| Crystal | Symmetry | Case | Functional | Calculated smallest direct gap [eV] | expt. |
|---|---|---|---|---|---|
| CaMg2Sb2 | P-3m1 | +1.5% biaxial strain in the (0001) plane, other dimensions held | HSE06@PBE | 1.750 | - |
| Al2InGa3As6 | P31m, no. 157 | +0.8% biaxial strain in the (0001) plane | HSE06@PBE | 1.059 | - |
| InAlN2 | Cm | -3% uniaxial strain along [100] | r²SCAN+D4 | 1.699 | Al0.5In0.5N (alloy, wurtzite, P63mc): optical gap = 2.56 eV (film, sputtered on sapphire, degenerate n-type 10^20-10^21 cm-3, Burstein-Moss shifted) |
| SrPbTi2O6 | I4mm, no. 107 | -2.25% uniaxial strain along [001], other dimensions held | HSE03 | 3.211 | - |
| WMo3S6Te2 | Imm2, no. 44 | - | HSE06 hybrid DFT | 0.980 | - |
| mercury selenide | P3_221, no. 154 | - | GW (G0W0@PBE) | 1.861 | HgSe (F-43m): band gap = 0.0 eV (zero-gap material) |
| Pb2HfTiO6 | P4/mmm, no. 123 | - | HSE06 hybrid DFT | 2.839 | - |
| antimony telluride | - | atomically thin sheet, +2% biaxial strain in its plane | HSE06@PBE | 1.185 | - |
| Mo2SSe3 | - | atomically thin sheet, +2% uniaxial strain in its plane, at right angles to a shortest lattice vector | HSEsol | 2.045 | - |
| ScAlIn2O6 | R3 | +2.4% biaxial strain in the (10-10) plane | B3LYP | 4.358 | - |
| zirconia | I4_1/amd, no. 141 | on the lattice of NbO2 | DFT-LDA | 3.389 | unstrained ZrO2 (monoclinic, P21/c): smallest direct gap = 5.3 eV (electron energy loss spectroscopy) |
| SnZnS2 | - | sheet, on the lattice of SnZnSe2 | PBE0@PBE | 2.845 | - |